DFT results

## hexagonal PbGeTeO$_6$ [#188]
mBEEF results
hole effective mass (harmonic mean over directions): 0.730 mₑ

## trigonal ordered NbWS$_{3.5}$Te$_{0.5}$ [#156]
r²SCAN+D3(BJ) results
formation energy from the elements: -0.97 eV atom⁻¹

## tetragonal IrPd$_2$ [#139]
r2SCAN results
volumetric mass density: 15.25 g/cm3
avg. NN distance r$_{NN}$: 2.722 Å
cell length a: 2.751 Å
unit-cell edge length c: 11.65 Å
mean Ir-site bond distance (CN = 12): 2.731 Å

## tetragonal BaAgCuBi$_2$ [#129]
HSE06 results
remark: without LO-TO splitting
highest phonon wavenumber at q = 0 (without LO–TO splitting): 152 cm^-1

## cubic NbAlF$_3$ [#221]
vdW-DF-cx results
DOS near E$_F$ (about ±0.2 eV): 1.274 states/eV per atom

## rhombohedral SrY$_4$Se$_5$ [#166]
PET-OMAD-S (machine-learned potential) results
remark: without LO-TO splitting
highest phonon wavenumber at q = 0 (without LO–TO splitting): 214 cm^-1

## tetragonal ordered Sr$_{0.5}$Ca$_{0.5}$Pd$_4$Sn$_2$ [#97]
r2SCAN results
V/N: 20.0 Å^3/atom

## YCu [Cmcm]
optB88-vdW results
formation energy from the elements: -0.33 eV atom⁻¹
expt.: YCu (Pm-3m): formation enthalpy -39 kJ/mol, or -0.2 eV/atom

## cubic MoMnOsZn [#216]
MACE-MPA-0 (machine-learned potential) results
min. optical phonon freq. at Γ (imag. as negative): 128.9 cm^-1

## monoclinic Ir$_2$Ge$_3$ [#15]
LDA results
computed band-gap energy: 0.00 eV

## hexagonal LuIn$_2$ [#191]
r²SCAN+SOC results
formation energy from the elements: -0.43 eV atom⁻¹

## tetragonal Re$_2$IrNi$_3$Ga$_2$ [#115]
r2SCAN results
V/N: 12.8 Å^3/atom

## sudovikovite (PtSe$_2$)
LDA results
V/N: 20.1 Å^3/atom
expt.: volume 20.18 Å³/atom (diffraction)

## cubic ordered CsCd$_{0.5}$Zn$_{0.5}$F$_3$ [#225]
HLE16 results
computed minimum direct band gap: 6.224 eV

## Heusler TiCo2Sn [Fm-3m]
PBEsol results
DOS near E$_F$ (about ±0.2 eV): 0.427 states/eV per atom
average v$_F$: 2.666 10⁵ m/s
spin polarisation of the electronic states near the Fermi level: 27.94 %
maximum local spin moment: 1.011 Bohr magnetons
expt.: ordered moment 1.03 μB (for Co, Moment per Co)

## AsSb [Fm-3m]
r²SCAN+rVV10 results
formation energy from the elements: 0.06 eV atom⁻¹